Mo<sub>3</sub>N<sub>4</sub>Ti in P2/m, -0.8% biaxial strain in the (100) plane by MACE-MPA-0 (machine-learned potential) => cell volume per atom 9.9 Å^3/atom
MgCuGaAl3O8 in R3m by MACE-MPA-0 (machine-learned potential) => cell volume per atom 10.0 Å^3/atom
BiO<sub>3</sub>Sc in P3m1 by LDA => cell volume per atom 12.6 Å^3/atom; vs observed: BiO3Sc (C2): volume = 13.73 Å³/atom (diffraction)
C<sub>4</sub>HfNbTa<sub>2</sub> in Cm, -1.5% biaxial strain in the (001) plane by r²SCAN => cell volume per atom 11.2 Å^3/atom
Janus SSeSn in P3m1 by r²SCAN+D3(BJ) => cell volume per atom 24.5 Å^3/atom
InO<sub>3</sub>Y in R32 by LDA => cell volume per atom 13.4 Å^3/atom; vs observed: InO3Y (P63cm): volume = 13.86 Å³/atom (diffraction)
Cu<sub>2</sub>IrNi in Pmm2 by MACE-MPA-0 (machine-learned potential) => cell volume per atom 12.4 Å^3/atom
NiCoO2 in R-3m by MACE-MPA-0 (machine-learned potential) => cell volume per atom 10.5 Å^3/atom
Fe<sub>2</sub>Ni in C2/m by PBEsol => cell volume per atom 10.9 Å^3/atom
GeO<sub>6</sub>SiW in P2 by MACE-MPA-0 (machine-learned potential) => cell volume per atom 17.5 Å^3/atom
Al<sub>8</sub>Cu<sub>3</sub>Ir in C222 by r²SCAN => cell volume per atom 14.8 Å^3/atom
TaTi in Cmmm, -2.4% uniaxial strain along [100] by revPBE => cell volume per atom 17.9 Å^3/atom
omega-Ti, at 6 GPa by vdW-DF => cell volume per atom 16.8 Å^3/atom; vs observed: Ti (P63/mmc) at ambient pressure: volume = 17.66 Å³/atom (diffraction)
CoNi3GeSi3 in Pm, +2% biaxial strain in the (010) plane by PBEsol => cell volume per atom 12.1 Å^3/atom
C<sub>3</sub>Hf<sub>2</sub>NZr<sub>2</sub> in R-3m, -1% biaxial strain in the (0001) plane by PET-OMat-S (machine-learned potential) => cell volume per atom 12.4 Å^3/atom
Br<sub>2</sub>Cu in C2/m, +1.6% biaxial strain in the (001) plane by GFN1-xTB (tight binding) (remark: doubtful: it relaxed to a cell whose proportions differ from the given one's by over 8%) => cell volume per atom 24.5 Å^3/atom; vs observed: unstrained Br2Cu (C2/m): volume = 25.58 Å³/atom (293 K, diffraction)
zinc-blende AlP in F-43m, +1.6% biaxial strain in the (001) plane by r²SCAN => cell volume per atom 20.8 Å^3/atom
CuOTeV in P4/nmm, -1% biaxial strain in the (001) plane by PBEsol => cell volume per atom 15.0 Å^3/atom
kyanite (Al2SiO5) in P-1, +3% uniaxial strain along [001] by PET-MAD-S 1.6 (machine-learned potential) => cell volume per atom 9.3 Å^3/atom; vs observed: unstrained Al2SiO5 (P-1): volume = 9.19 Å³/atom (diffraction)
AgBi<sub>2</sub>CuLi<sub>4</sub> in R3m by PBE => cell volume per atom 18.7 Å^3/atom
GaO<sub>4</sub>V in Pmc2<sub>1</sub> by PBE => cell volume per atom 11.5 Å^3/atom
LaPb2TaO6 in R-3, R-3 order with 73% unlike pairs by PBEsol => cell volume per atom 15.5 Å^3/atom
Hf<sub>2</sub>NbO<sub>8</sub>Ti in P-42m, +0.75% biaxial strain in the (001) plane by PBEsol (remark: doubtful: the cells may be in different spin or electronic states, so their differences needn't come from the stated change) => cell volume per atom 10.5 Å^3/atom
wurtzite CSn by LDA => cell volume per atom 15.8 Å^3/atom